Fe1 Pb1 Sn1 in Ima2, no. 46, AFM, alternating (100) planes | r2SCAN+rVV10 | density of states within about 0.4 eV of the Fermi energy: 0.796 states/eV per atom | maximum local spin moment: 2.696 μB
Fe5 Pd1 Pt4 in Pmmm, no. 47, under an applied pressure of 4 GPa | GGA-PBEsol | maximum first-shell Fe–neighbour separation r_max: 2.683 Å | volumetric change: -1.669 %
Ge2Bi2Te5 in Cm | GGA-PBEsol | heat of formation: -0.10 eV per atom [measured: Ge2Bi2Te5 (P-3m1): formation enthalpy -210 kJ/mol (powder, 298 K, EMF of concentration cells)]
C2 Hf3 N2 Nb1 in R-3m, no. 166 | PET-OMat-S (machine-learned potential) | atomic volume: 11.8 Å³ per atom
In2BiAs in P-4m2 | SevenNet-0+D3(BJ) (machine-learned potential) | atomic volume: 33.2 Å³ per atom
hexagonal InGaO3 in P63/mmc | HSE06 | atomic volume: 11.5 Å³ per atom [measured: volume 11.42 Å³/atom (diffraction)]
Al2 Pb1 Rb2 Sn1 in P4mm, no. 99 | GGA-PBEsol | atomic volume: 32.1 Å³ per atom
Ge2 Ni2 Pd1 W1 in P4mm, no. 99 | LDA | density of states within about 0.2 eV of the Fermi energy: 0.765 states/eV per atom
LiHfRhGe in F-43m | vdW-DF-C09 | atomic volume: 14.8 Å³ per atom
Ba1 K1 P1 in F-43m, no. 216, ε_biax = -1.2% in the (110) plane | DD-r2SCANH | calculated min. direct gap: 2.317 eV
Ga2 S3 Te1 Tl2 in Pm, no. 6 | PET-OMat-S (machine-learned potential) (remark: doubtful: it relaxed to a cell whose proportions differ from the given one's by over 8%) | bulk modulus K: 20 GPa
C4H5IN2O in P-1, no. 2 | r2SCAN+D3(BJ) | calculated electronic band gap: 3.69 eV